crystal, space group, case, measured, functional, remark, result
monoclinic V5Pd7, C2/m, -, -, DFT-r2SCAN, -, a-axis length 8.643 Å; unit cell dimension b 3.811 Å; length of lattice vector c 10.80 Å; density ρ 9.854 g/cm3; average nearest-neighbor distance ⟨dNN⟩ 2.638 Å; lattice parameter β (conventional cell) 108.7 °
rhombohedral V6Ni7, R-3m, "neutral Vac(V) defect (14-fold site), 52-atom supercell, Ni-rich conditions", -, MACE-MPA-0 (machine-learned potential), -, defect formation energy 1.95 eV
infinite-layer CaFeO2, P4/mmm, -, volume 12.69 Å³/atom (diffraction), DFT-r2SCAN, -, cell volume per atom 11.7 A^3/atom
monoclinic calcium orthovanadate (Ca3V2O8), C2/m, -, -, DFT-HSE06, -, a-axis length 9.981 Å; unit cell dimension b 5.516 Å; length of lattice vector c 6.766 Å
(110)-oriented orthorhombic ordered Hf0.5Ti0.5Te2 surface, Imma, 11.0 Å slab, -, WC, -, mean density of states in a window of roughly ±0.2 eV centred on EF 0.194 states/eV per atom
monoclinic Y3Cu8Ga, Cm, "Sc(Y) defect (next to 12 Cu, 1 Ga and 3 Y), substituted fraction x = 1/9", -, BEEF-vdW, -, mean density of states in a window of roughly ±0.4 eV centred on EF 0.565 states/eV per atom
monoclinic Fe2PtCoNi5, Cm, -, -, DFT-PBEsol, -, density ρ 10.89 g/cm3; average nearest-neighbor distance ⟨dNN⟩ 2.444 Å; a-axis length 7.900 Å; unit cell dimension b 3.553 Å; length of lattice vector c 7.538 Å; lattice parameter β (conventional cell) 108.1 °
orthorhombic CuTl2PbN6O12, Fmmm, "neutral Cu(Tl) defect, calculated in a cell of 44 atoms", -, TM, -, mean density of states in a window of roughly ±0.4 eV centred on EF 0.138 states/eV per atom; total magnetic moment per cell 2 μB; maximum atom-resolved spin moment 0.470 μB
(010)-oriented monoclinic CsHgBrI2 surface, P2_1/m, 6.7 Å slab, -, DFT-HSE06, -, IP 7.10 eV
CsK3Na4Se2Te2, I4mm, -, -, DFT-HSE06, -, calculated Eg 2.90 eV
monoclinic ordered CuTe0.5S0.5, P2_1, -, -, HSE12s, -, mean density of states in a window of roughly ±0.4 eV centred on EF 0.103 states/eV per atom
trigonal CaZrTeO6, P312, "N(O) defect, substituted fraction x = 1/18", -, PBEsol+SOC, -, total magnetic moment per cell 1 μB; maximum atom-resolved spin moment 0.549 μB; highest atom-resolved orbital moment mL in absolute value 0.001 μB
(001)-oriented orthorhombic Hf2NiC surface, Cmcm, 6.7 Å slab, -, DFT-HSE06, doubtful: it includes the strain energy of another functional's geometry, surface energy 2.59 J m-2
monoclinic MoSi3C4, Cm, -, -, DFT-PBEsol, without LO-TO splitting, highest-frequency Γ mode without LO–TO splitting 788 cm-1
(101)-oriented scheelite strontium tungstate surface, -, 9.8 Å slab, -, HLE16, -, calculated minimum direct energy gap 4.517 eV
tetragonal PdNiGa, P4/nmm, "Zn(Ga) defect, substituted fraction x = 1/8", -, PET-MAD-S 1.6 (machine-learned potential), -, substitution energy E_sub 0.77 eV
(100)-oriented tetragonal ScAlGe surface, P4/nmm, 15.4 Å slab, -, BEEF-vdW, doubtful: it includes the strain energy of another functional's geometry, surface energy 1.18 J m-2
tetragonal TiTaRuAl5, P4/mmm, "neutral V(Ru) defect, 32 atoms per supercell, pure elements as reference", -, mBEEF, doubtful: it includes the strain energy of another functional's geometry, defect formation energy 1.44 eV
trigonal NaCaLaF6, P3, "Hf(La) defect, substituted fraction x = 1/6", -, DFT-HSE06, doubtful: the cell isn't fully relaxed, calculated largest energy gap near the Fermi level 8.030 eV; calculated energy separation between the highest filled and lowest empty states 1.412 eV; total magnetic moment per cell 1 μB; maximum atom-resolved spin moment 0.245 μB
cubic Co3Si, Fm-3m, "Ge(Si) defect, substituted fraction x = 1/8", -, DFT-r2SCAN, -, substitution energy E_sub 0.91 eV
triclinic ZrS2IBr, P-1, -, -, PET-OMAD-S+D3(BJ) (machine-learned potential), -, lowest optical phonon frequency at Γ (imaginary shown as negative) 58.49 cm-1
Ga5AlN5P, Cm, "neutral N vacancy (site 3 of 5), 36-atom cell, from the pure elements", -, DFT-PBEsol, -, defect formation energy 2.38 eV
silicon phosphide (SiP), -, "neutral P(Si) defect in a sheet, 64-atom supercell, P-rich conditions", -, DFT-PBEsol, -, defect formation energy 1.02 eV
ilmenite nickel titanate, R-3, "Pd(Ni) defect, substituted fraction x = 1/8", -, r2SCAN+rVV10, not the ground state, total magnetic moment per cell 16 μB; maximum atom-resolved spin moment 1.658 μB